A (110)-oriented film of NiPtGeSi (about 7 Å thick ({110} on the underlying tetragonal axes), with Ti for the outermost Ge) was studied in DFT (PBEsol), where its mean NN distance equals 2.346 Å, its vertical distance between the top and bottom atoms equals 4.958 Å and its nearest-neighbor distance between a substituted site and the rest of the film equals 2.331 Å.
Within r²SCAN+rVV10, the Br_{S} defect (site 3 of 4) in MoWS4 in P-3m1 (1 in 32) is found to have a substitution energy E_sub of 2.00 eV.
Within DFT-LDA, GaSbTe3 in R3m is found to have a formation energy from the elements of -0.14 eV atom⁻¹.
Within DFT (PBE), the neutral Va_{Sc} defect in AlScN2 in R3m (28-atom cell) is found to have a M_tot per cell of 3.001 Bohr magnetons and a largest on-site spin moment of 0.507 Bohr magnetons.
Ni4SiGe3 in Pm was studied in DFT (PBEsol) (remark: doubtful: it includes the strain energy of another functional's geometry), where its E_mix (ref. NiGe and NiSi, both Pnma) equals 6.195 meV atom⁻¹.
Ba2ZrTiO6 in Fm-3m was studied in DFT-LDA, where its calculated E_gap equals 2.34 eV. As measured, Ba2ZrTiO6 (alloy, Pm-3m) has a band gap of 3.3 eV (diffuse reflectance).
Within SevenNet-0 (machine-learned potential), AlGa2P2As(11-20) surface in P3m1 (7.9 Å film) is found to have a surface energy per unit area of 0.68 J m⁻².
Within DFT (PBEsol), NdB6 in Pm-3m is found to have an atomic volume of 9.9 Å^3/atom. In experiments on it, the volume is 10.05 Å³/atom (diffraction).